According to vdW-DF-cx, tetragonal GeSi$_7$ [P-4m2, tetragonal] has a computed min. direct gap of 0.671 eV.
At the HSE06 level, cubic BiInCs$_2$I$_6$ [Fm-3m, cubic] (biaxially strained by +1.5% in the (111) plane) shows a computed min. direct gap of 1.031 eV, a strain-induced change in total energy of 0.969 meV atom⁻¹ and a mean in-plane stress (negative in compression) of 0.195 GPa.
According to HSE06+D3(BJ), monoclinic POF [P2$_1$, monoclinic] has a computed min. direct gap of 5.316 eV.
At the DD-r2SCANH level, rhombohedral AlBiO$_3$ (biaxially strained by +1% in the (11-20) plane) shows a computed min. direct gap of 4.868 eV.
According to GLLB-SC, tetragonal VCu$_2$NaS$_4$ [P-42m, tetragonal] (uniaxially strained by +2.4% along [110]) has a computed min. direct gap of 1.903 eV.
At the evGW0@PBEsol level, triclinic C$_2$H$_8$ClNOGe [P-1, triclinic] shows a computed min. direct gap of 7.043 eV.
According to HSE06, Ca2Zn4S5Te [P3] has a computed min. direct gap of 2.950 eV.
At the HSE06 level, trigonal CdInCsCl$_6$ [P312, trigonal] (cell parameters taken from CsGaCdCl$_6$) shows a computed min. direct gap of 5.201 eV.
According to evGW@r2SCAN, monoclinic V$_2$Ca$_3$O$_8$ [C2/m, monoclinic] (uniaxially strained by -0.75% along [010]) has a computed min. direct gap of 7.193 eV. As measured, unstrained V2Ca3O8 (R3c) has a band gap of 3.55 eV (powder, UV-vis diffuse reflectance).
According to B1WC, monoclinic AlGa$_4$In$_3$As$_8$ [Pm, monoclinic] has a computed min. direct gap of 0.660 eV and a median energy of optical excitations of 4.399 eV.
According to HSE06, monoclinic SbGa$_3$S$_4$Te$_2$ [Cm, monoclinic] has a computed min. direct gap of 1.525 eV and a hole effective mass (harmonic mean over directions) of 0.723 m0.
According to HSE06, Sr6Ca6SnSi5 [P-6] has a computed min. direct gap of 0.373 eV.
According to AM05, tetragonal PbBa$_4$Br$_{10}$ [I4/m, tetragonal] has a computed min. direct gap of 3.838 eV.
At the r2SCAN level, KAsHf2O6 [Amm2] (at 6 GPa) shows a computed min. direct gap of 4.291 eV.
At the GLLB-SC level, C20H14N4 [P-1] (at 6 GPa) shows a computed min. direct gap of 2.722 eV.
According to MN12-SX, antifluorite Mg2Ge [Fm-3m] has a computed min. direct gap of 1.163 eV and a median energy of optical excitations of 2.701 eV. In experiments on it, the smallest direct gap is 1.64 eV.
According to GW (G₀W₀@LDA), villiaumite (NaF) has a computed min. direct gap of 11.10 eV. Experiment gives NaF (Fm-3m) a band gap of 11.5 eV.
According to PBEsol, orthorhombic Cd$_8$SeTe$_7$ [Pmm2, orthorhombic] has a computed min. direct gap of 0.525 eV.
At the evGW0@r2SCAN level, ε-InSe [P-6m2, hexagonal] shows a computed min. direct gap of 1.383 eV. Measurements on it find a band gap of 1.31 eV (4 K, near-band-edge photoluminescence peak).
At the r2SCAN level, trigonal Zn$_5$HgSe$_2$Te$_4$ [P3m1, trigonal] shows a computed min. direct gap of 0.339 eV.
According to HSE06+D3, triclinic C$_2$H$_5$NO$_2$ [P1, triclinic] (under 4 GPa pressure) has a computed min. direct gap of 6.917 eV and an enthalpy relative to the P31 phase of -1.83 meV atom⁻¹.
At the HSE06 level, rhombohedral WCaO$_4$ [R-3m, rhombohedral] (cell parameters taken from CaUO$_4$) shows a computed min. direct gap of 2.998 eV.
According to MGGAC, monoclinic HfS$_2$Br$_2$ [C2/m, monoclinic] (+4.5% biaxial strain in (001), no Poisson relaxation) has a computed min. direct gap of 2.107 eV.
At the r2SCAN0 level, orthorhombic ScHSSe [Cmc2$_1$, orthorhombic] shows a computed min. direct gap of 3.511 eV.